Relaxed structures from a DFT study of interstitial B in BaTiO3 (R3m)

They can include metastable forms and reference structures, such as a clean host or a free molecule. Learned potentials proposed many of the starting structures, and made any amorphous part.

A periodic cell (BBa12O36Ti12, charge -1), relaxed in DD-RSH-CAM with forces of up to 0.11 eV/Å left:
61
Lattice="-5.6797 6.5584 -4.6628 2.8399 8.198 4.6628 5.6797 6.5584 -4.6628" pbc="T T T"
O -2.841 9.813 -6.926
O 2.849 9.819 -6.877
O -1.375 12.308 -6.889
O 1.403 12.265 -6.913
O 0.126 14.605 -6.944
O 1.427 17.224 -6.927
Ti -0.013 13.046 -5.92
Ba 2.74 11.502 -4.759
Ba -0.029 6.576 -4.652
O -4.154 8.991 -4.657
Ba -2.819 11.458 -4.666
O 2.85 16.502 -4.655
O -2.838 6.528 -4.557
O 2.816 6.5 -4.561
O -1.357 9.067 -4.574
O 1.406 9.064 -4.569
O 0.017 11.513 -4.594
O 1.488 13.987 -4.563
O 4.261 13.957 -4.564
O 4.296 9.039 -4.54
Ba 0.125 16.333 -4.517
Ti 5.753 9.636 -3.509
Ti 0.008 9.759 -3.543
Ti 2.83 14.631 -3.451
B 4.287 11.089 -2.571
Ba 2.729 8.058 -2.357
Ba -0.015 3.264 -2.277
O 1.4 5.766 -2.318
Ba -2.788 8.167 -2.29
O 0.006 8.302 -2.314
O -1.476 10.721 -2.258
O -2.846 13.141 -2.273
Ba -0.023 13.098 -2.348
O 2.751 13.314 -2.252
Ba 5.797 13.288 -2.328
Ba 2.824 18.02 -2.342
O -1.394 5.795 -2.238
O 1.458 10.707 -2.221
O -1.351 15.587 -2.234
O 4.31 15.645 -2.231
O 1.415 15.654 -2.248
O 4.228 10.082 -1.849
Ti 5.68 16.446 -1.251
Ti -0.017 6.414 -1.161
Ti -2.866 11.384 -1.234
Ti -0.039 16.426 -1.235
Ti 2.672 11.423 -1.002
O 0.123 4.982 -0.119
Ba -0.05 9.807 0.003
Ba 8.502 14.715 -0.023
O 1.475 7.426 0.079
O 4.232 7.439 0.063
O -1.38 12.346 0.09
O 4.27 12.286 0.072
O 7.039 12.332 0.084
O 1.352 12.361 0.147
O 2.745 9.819 0.248
Ti 5.618 13.091 1.047
Ti 2.867 8.156 1.075
Ti -0.06 13.156 1.074
O 1.371 9.07 2.499
